| formula | symmetry | case | method | remark | V/N [Å3/atom] | measured |
|---|---|---|---|---|---|---|
| NaLiTeO4 | I-4 | +0.8% uniaxial deformation along [110] | r2SCAN meta-GGA | - | 16.1 | - |
| Cd2Zn3S3Se2 | R3m | - | GGA-PBEsol | - | 22.6 | - |
| Ga3AlPAs3 | Amm2 | under biaxial strain of -0.75% in the (001) plane | PBEsol+D3(BJ) | - | 21.6 | - |
| NbS | Cmcm | - | HSE06 hybrid DFT | - | 15.2 | NbS (P-6m2): volume = 15.55 Å³/atom (diffraction) |
| CdInAsS | R3m | -1.5% uniaxial strain along [0001] | r2SCAN-L | - | 27.1 | - |
| In2SnBi2 | C2/m | +1% biaxial strain in the (100) plane | rev-vdW-DF2 | - | 31.3 | - |
| Ga3As2Sb | P3m1 | - | GGA-PBEsol | doubtful: two programs disagree under PBEsol | 24.7 | - |
| Sc2In2GaN5 | C2/m | - | PET-OMat-S (machine-learned potential) | - | 11.8 | - |
| HfScAu8Zn2 | P-1 | at 3 GPa | GGA-PBEsol | - | 16.7 | - |
| Pb2Sn2SeS2Te | Cm | - | HSE06 hybrid DFT | - | 28.6 | - |
| Sr5CaAg4Zn2 | C2/m | - | PET-OMAD-S (machine-learned potential) | - | 27.5 | - |
| Ag2HgGeTe4 | I-42m | - | optPBE-vdW | - | 33.8 | - |
| MoSe2 | Pa-3 | - | HISS | - | 20.8 | - |
| Na2Li2SnO4 | C2/m | - | r2SCAN meta-GGA | - | 11.8 | - |
| Au2InBS4 | I-4 | - | GGA-PBEsol | - | 19.3 | - |
| MgTe | R3m | - | GGA-PBEsol | - | 33.4 | MgTe (P63mc): volume = 33.00 Å³/atom (diffraction) |
| MgZnCd5Te7 | Cm | at 1 gigapascals | r2SCAN meta-GGA | - | 33.2 | - |
| Cs2Mg2Si2O7 | P-31m | - | PET-OMAD-S (machine-learned potential) | - | 12.7 | - |
| Zn2GeO4 | Cmc21 | - | MS1 | - | 9.8 | Zn2GeO4 (R-3): volume = 13.41 Å³/atom (diffraction) |
| Ba2AlTaO6 | Fm-3m | at 2 gigapascals | r2SCAN meta-GGA | - | 12.5 | - |
| Ca2Zn3S4Se | I-4m2 | - | vdW-DF2 | - | 26.2 | - |
| CaCuPtSi2 | I-4m2 | under biaxial strain of +1.2% in the (001) plane | PET-OMAD-S (machine-learned potential) | - | 16.6 | - |
| La2AgIn3 | P3m1 | at 3 gigapascals | r2SCAN+SOC | - | 26.5 | - |
| Ta2C | P-31m | - | HSE06 hybrid DFT | - | 13.7 | Ta2C (P-3m1): volume = 13.77 Å³/atom (293 K, diffraction) |